{"compound": "orthorhombic CsPbBr3", "space_group": "Pnma", "system": "-2% uniaxial strain along [001]", "experimental value": "unstrained CsPbBr3 (Pnma): volume = 39.83 Å³/atom (diffraction)", "method": "r²SCAN", "average volume per atom [Å3/atom]": 38.2}
{"compound": "cubic ordered ZrSi0.5Ge0.5", "space_group": "#225", "system": "P = 12 GPa", "method": "optB88-vdW", "average volume per atom [Å3/atom]": 17.4}
{"compound": "monoclinic SnZrSe3Te", "space_group": "#6", "method": "r2SCAN+rVV10", "average volume per atom [Å3/atom]": 28.1}
{"compound": "monoclinic Ag5BiO5", "space_group": "#12", "system": "biaxial ε∥ = +1.6%, (001) plane", "method": "GGA-PBEsol", "average volume per atom [Å3/atom]": 14.3}
{"compound": "monoclinic Cu4Al3", "space_group": "#12", "method": "PET-MAD-S 1.6 (machine-learned potential)", "remark": "doubtful: it relaxed to a cell whose proportions differ from the given one's by over 8%", "average volume per atom [Å3/atom]": 12.9}
{"compound": "Y5HfZn6", "space_group": "Immm", "method": "GGA-PBEsol", "average volume per atom [Å3/atom]": 20.9}
{"compound": "LaMnPtGe2", "space_group": "I-4m2", "method": "LDA", "average volume per atom [Å3/atom]": 17.7}
{"compound": "triclinic C28H30O2S2", "space_group": "#2", "system": "P = 4 GPa", "experimental value": "C28H30O2S2 (P-1) at ambient pressure: volume = 9.95 Å³/atom (293 K, diffraction)", "method": "HSE06+D3", "average volume per atom [Å3/atom]": 7.8}
{"compound": "tetragonal Pb4CdS3Se2", "space_group": "#107", "method": "GGA-PBEsol", "average volume per atom [Å3/atom]": 25.7}
{"compound": "hexagonal ScNi3Ga2", "space_group": "#194", "method": "r²SCAN", "average volume per atom [Å3/atom]": 13.4}
{"compound": "hexagonal SiHBr3", "space_group": "#173", "system": "P = 4 GPa", "method": "r2SCAN+D3(BJ)", "average volume per atom [Å3/atom]": 23.1}
{"compound": "hexagonal Sn6PdSe2", "space_group": "#189", "method": "GGA-PBEsol", "average volume per atom [Å3/atom]": 24.5}
{"compound": "hexagonal BaRh2Sn", "space_group": "#194", "system": "biaxial ε∥ = -3%, (10-10) plane", "method": "r²SCAN", "average volume per atom [Å3/atom]": 24.3}
{"compound": "monoclinic Nb2Sn3S10", "space_group": "#12", "method": "rVV10", "average volume per atom [Å3/atom]": 23.1}
{"compound": "trigonal Au7Ni2", "space_group": "#162", "method": "GGA-PBEsol", "average volume per atom [Å3/atom]": 15.7}
{"compound": "tetragonal InGa2", "space_group": "#139", "system": "biaxial ε∥ = +2%, (001) plane", "method": "r2SCAN+SOC", "remark": "doubtful: the k-mesh, or the interpolation on it, may be too coarse", "average volume per atom [Å3/atom]": 21.4}